With GGA-PBEsol, we obtain for TaAl5 (P6_322) a volume per atom of 16.0 Å^3/atom.
With GGA-PBEsol, we obtain for InGaScAlO6 (Cm) (+2.4% biaxial strain in the (001) plane) an electron effective mass m* of 0.33 m0.
Calculations on ordered K1.5Na0.5TeO4 (P-3m1) with r²SCAN yield a crystal density of 3.580 g/cm3, a mean nearest-neighbour distance of 2.034 Å, an a-axis lattice constant of 6.040 Å, a unit-cell parameter c of 7.686 Å and an average Te-site bond length (4 nearest neighbors) of 1.819 Å.
With GGA-PBEsol, we obtain for HfWO5 (Pm) an a-axis lattice constant of 3.876 Å, a b of 3.795 Å, a unit-cell parameter c of 6.557 Å, a crystal density of 7.711 g/cm3 and a mean nearest-neighbour distance of 1.895 Å.
With GGA-PBEsol, we obtain for CaVCl5 (C2/c) a volume per atom of 24.8 Å^3/atom.
With PBE+D3(BJ), we obtain for CuGaCl4 (P2/m) (on the lattice of CuAlCl4) a mean nearest-neighbour distance of 2.390 Å and an average Ga-site bond length (6 nearest neighbors) of 2.400 Å.
With PBE+U, we obtain for LiPt2CrO4 (P4/nmm) an E_f of -1.35 eV/atom.
With GGA-PBE, we obtain for ordered Na1.5Li0.5ZnS2 (Imm2) (remark: doubtful: it includes the strain energy of another functional's geometry) an E_f of -0.94 eV/atom.
Calculations on NiAu2AgSn4 (P2/m) with SevenNet-l3i5 (machine-learned potential) yield a compression modulus of 68 GPa.
With GGA-PBE, we obtain for BAlSb2 (P-4m2) a volume per atom of 23.9 Å^3/atom.
With LDA (VWN), we obtain for RuCo2NiSi8 (C2/m) a computed band gap of 0.00 eV.
With GGA-PBEsol, we obtain for Rh (rhodium metal) (Fm-3m) a compression modulus of 298 GPa. When Rh (Fm-3m) is measured, the bulk modulus is 270.4 GPa (300 K).
With SCAN, we obtain for gamma-TaNO (remark: doubtful) a directional harmonic mean hole mass ⟨1/mh*⟩⁻¹ of 1.115 m0.
Calculations on In3AlGa2P6 (P31m) with r²SCAN+D3(BJ) yield a computed band gap of 1.48 eV.
Calculations on W3ZrS4Te4 (P3m1) with r²SCAN+D3(BJ) yield a volume per atom of 22.2 Å^3/atom.
Calculations on NiAg (R-3m) (+1.5% uniaxial strain along [0001]) with GGA-PBEsol yield a softest optical mode frequency at q = 0 (negative if unstable) of 108.1 cm^-1.
With SevenNet-l3i5 (machine-learned potential), we obtain for Mo (Im-3m) a G_Hill of 32.82 GPa, an isotropic Young's modulus in the Voigt–Reuss–Hill (VRH) scheme of 94.64 GPa, a stiffness matrix element C11 of 376.2 GPa, a stiffness matrix element C12 of 219.3 GPa, a stiffness matrix element C44 of 16.63 GPa and a νH of 0.442. Measurements on it find a shear modulus of 120 GPa (bcc), a Young's modulus of 329 GPa (bcc), a C11 of 460 GPa (bcc), a C12 of 158 GPa (single crystal, 300 K), a C44 of 108.9 GPa (bcc, 298 K) and a Poisson's ratio of 0.31 (polycrystal, arc-cast).
With MACE-MPA-0 (machine-learned potential), we obtain for Hf3NbO8 (Cmmm) (remark: without LO-TO splitting) a highest phonon wavenumber at q = 0 (without LO–TO splitting) of 656 cm^-1.
Calculations on ordered Si0.5Sn0.5 (P6_3/mmc) with GGA-PBEsol (remark: doubtful: it includes the strain energy of another functional's geometry) yield a ΔE relative to R3m of 167.6 meV per atom.
Calculations on Nb3Mo3Al2 (Pmm2) (+1.6% uniaxial strain along [100]) with r²SCAN yield an average DOS within approximately ±0.2 eV of the Fermi level of 0.888 states/eV per atom, a strain energy Es of 3.222 meV per atom and a uniaxial stress σ (positive in tension) of 4.115 GPa.
Calculations on NbNBr (P3m1) with r²SCAN yield an average DOS within approximately ±0.2 eV of the Fermi level of 1.058 states/eV per atom.
With GGA-PBEsol, we obtain for MoReS2Te2 (Imm2) a volume per atom of 21.3 Å^3/atom.
With GGA-PBE, we obtain for HfMoN2 (Pmm2) (remark: without LO-TO splitting) a highest phonon wavenumber at q = 0 (without LO–TO splitting) of 604 cm^-1.
With GGA-PBEsol, we obtain for TiSi2O6 (C222) a crystal density of 2.344 g/cm3, a mean nearest-neighbour distance of 1.643 Å, an a-axis lattice constant of 5.155 Å, a b of 9.433 Å, a unit-cell parameter c of 5.827 Å and an average Ti-site bond length (4 nearest neighbors) of 1.801 Å.